## double half-Heusler Ti2Ni2InSb
HSEsol results
hole mass (harmonic mean over directions): 0.788 m_e

## vacancy-ordered double perovskite Rb2PdI6, (111) facet, film 6.4 angstroms in thickness
hybrid DFT (HSE06) results
electron affinity: 5.00 eV

## Rh2WO6 (P42/mnm)
hybrid DFT (HSE06) results
density of states within about 0.4 eV of the Fermi level: 0.004 states/eV per atom

## HfRhGe (P-62m), (10-10) facet, film 22.7 angstroms in thickness
MS-B86bl results
remark: doubtful: it includes the strain energy of another functional's geometry
surface energy: 2.39 J/m2

## Co4Pd (R-3m), (10-11) facet, film 6.6 angstroms in thickness
hybrid DFT (HSE06) results
calculated band gap: 0.00 eV

## YSc2CuAl3Ge2 (Amm2)
OFR2 results
density of states within about 0.2 eV of the Fermi level: 0.472 states/eV per atom

## PtAu (P4/nmm), N_{i}^× defect, 36-site supercell, μ_Pt at the Pt-rich limit
hybrid DFT (HSE06) results
remark: doubtful: it includes the strain energy of another functional's geometry
defect formation energy: 2.99 eV

## WAs2 (C2/m), Mn substituting for W, 1 in 12
HSE03 results
density of states within about 0.4 eV of the Fermi level: 0.331 states/eV per atom
spin polarisation near the Fermi level: 2.27 %
net spin moment of the cell: 4.128 μB
largest spin moment on one atom: 3.969 μB

## HgZn2S3 (P3m1)
HISS results
calculated band gap: 2.16 eV

## PbN3Br (P2_1/m)
TM results
volume: 17.9 Å³/atom

## cubic antiperovskite Ca3SnO, Na_{Ca} defect, 8.33% Na substitution
DFT (r2SCAN) results
lattice constant a: 4.808 Å
mean distance from the doped site to its 2 nearest neighbours: 2.471 Å
change in volume per atom: -0.592 %

## La2PdSi3 (Fmmm), Y_{La} defect (next to 4 Pd and 8 Si), 1 out of 8
rev-vdW-DF2 results
density of states within about 0.4 eV of the Fermi level: 0.435 states/eV per atom

## Sc5RhAu4 (P4/mmm), (110) facet, film 9.4 angstroms in thickness
DFT (LDA) results
remark: doubtful
density of states within about 0.2 eV of the Fermi level: 0.806 states/eV per atom

## TaNb2WMo4 (P2/m)
PET-OMat-S (machine-learned potential) results
transverse speed of sound in a polycrystal: 2.594 km/s
elastic Debye temperature: 339.8 K

## MgZn4O5 (Immm)
hybrid DFT (HSE06) results
calculated widest gap near the Fermi level: 3.111 eV
calculated gap between filled and empty levels: 3.111 eV
experiment: Mg0.2Zn0.8O (wurtzite, P63mc): band gap 3.58 eV (film, 300 K, UV-Vis transmittance and reflectance)

## Ag2PbBr4 (C2/m), (110) facet, film 12.7 angstroms in thickness
DFT (LDA) results
ionization energy: 6.51 eV

## LaTi2Ir2 (I4/mmm), Va_{Ti}^× defect, 25-site supercell
BEEF-vdW results
density of states within about 0.4 eV of the Fermi level: 0.931 states/eV per atom

## NbMo3Se6Te2 (P1), Cl_{Se} defect (site 1 of 6), 1 out of 12
DFT (LDA) results
density of states within about 0.4 eV of the Fermi level: 0.518 states/eV per atom

## La3Ir2 (R-3)
DFT (r2SCAN) results
density of states within about 0.4 eV of the Fermi level: 0.780 states/eV per atom

## RuRh4Pt4 (I4/mmm), (100) facet, film 12.2 angstroms in thickness
hybrid DFT (HSE06) results
calculated band gap: 0.00 eV

## Sc8Mg3ZnGa4 (Pm-3m)
PET-OMat-S (machine-learned potential) results
volume: 20.0 Å³/atom

## D022 VPd3, (100) facet, film 5.7 angstroms in thickness
DFT (PBEsol) results
remark: not the ground state
mean distance to the nearest neighbour: 2.637 Å
distance between the film's outermost nuclei: 3.861 Å
shortest distance between two atoms: 2.604 Å

## KHgC2N2I (Cmcm)
DD-RSH-CAM results
calculated widest gap near the Fermi level: 5.040 eV
calculated gap between filled and empty levels: 5.040 eV

## NbW (Fd-3m), (111) facet, film 11.1 angstroms in thickness
PBEsol+SOC results
work function: 3.62 eV

## Fe7Co (R-3m), Va_{Fe}^× defect (site 4 of 4), 32-site supercell
DFT (r2SCAN) results
mean outward shift of the defect site's first shell of neighbours: -0.108 Å
largest shift of a host atom: 0.137 Å

## Cd6S5Se (P2/m), P_{S} defect (site 3 of 3), 1 out of 10
vdW-DF2 results
calculated gap between filled and empty levels: 0.000 eV

## HfSnSSe3 (Pm), freestanding sheet, layer count 2
MS-B86bl results
density of states within about 0.2 eV of the Fermi level: 0.134 states/eV per atom

## NbTi5C6 (P-3m1), W_{Ti} defect (site 1 of 3), 1 out of 20
SevenNet-0 (machine-learned potential) results
substitution energy: 1.24 eV

## InAs, Hg_{In} defect, 1 out of 16
SOGGA results
remark: doubtful: it includes the strain energy of another functional's geometry
substitution energy: 0.98 eV

## Ti2Ru4PtAl3 (R3m), neutral Al-on-Ti antisite (next to 6 Al, 1 Pt and 7 Ru), 30-atom cell
DFT (r2SCAN) results
density of states within about 0.4 eV of the Fermi level: 0.342 states/eV per atom

## ScCo2In (P4/mmm), Sc_{In}^× defect, 32-atom cell, μ_i = μ_i(pure element)
DFT (r2SCAN) results
defect formation energy: -0.51 eV

## La2Ag4ZnAl3 (C222), La_{i}^× defect, 30-site supercell
vdW-DF2 results
density of states within about 0.4 eV of the Fermi level: 0.583 states/eV per atom